First-principles data

C8H12Cl4N4O2V2 [P-1], at 1 GPa by LDA+U => magnetic moment 0.06 μB per atom
CrTiWC3 [P-6m2], P-6m2 ordering, 14% unlike pairs by DFT (PBEsol) => magnetic moment 0.09 μB per atom
Cu2Ce2O2TeS [Imma] by HSE06 hybrid DFT => magnetic moment 0.25 μB per atom
MnSc2TeO8 [Cmmm], FM by DFT (PBEsol) => magnetic moment 0.25 μB per atom
SnNiErLi [F-43m] by DFT (PBEsol) => magnetic moment 0.71 μB per atom
Ni2Mn [P21/m], uniaxially strained by +3% along [100] by HSE12s (remark: doubtful: the cells may be in different spin or electronic states, so their differences needn't come from the stated change) => magnetic moment 0.50 μB per atom
CdGdAsO [P4/nmm] by HSE06 hybrid DFT => magnetic moment 1.75 μB per atom
CrCdTlBr6 [P312], constrained to the TlCdCrCl6 lattice by vdW-DF2 => magnetic moment 0.33 μB per atom
Pt3Cr [I4/mmm], ferromagnetic (001) planes stacked antiferromagnetically by DFT (PBEsol) => magnetic moment 0.00 μB per atom; vs experiment: Cr0.25Pt0.75 (Pm-3m): saturation moment per atom 0.63 μB (spontaneous magnetization)
Ti2FePd9 [P4/mmm], +3% shear strain between [001] and [100] by r2SCAN meta-GGA => magnetic moment 0.38 μB per atom
AlCrY2O6 [P4/mmm] by DFT (PBEsol) (remark: not the ground state) => magnetic moment 0.30 μB per atom
AlIn2MnO6 [R3] by AM05 => magnetic moment 0.40 μB per atom
Ni2Pt3Fe4 [C2/m] by BEEF-vdW => magnetic moment 1.50 μB per atom
Co2Fe4SiGe [P-4m2], sheared by +4.5% between the [001] and [100] axes by r2SCAN meta-GGA => magnetic moment 1.39 μB per atom
Sn3Ni12Cr [P4/mmm] by DFT (PBEsol) => magnetic moment 0.09 μB per atom
Mn6CAs2 [P-31m], at p = 10 GPa by vdW-DF-cx => magnetic moment 0.00 μB per atom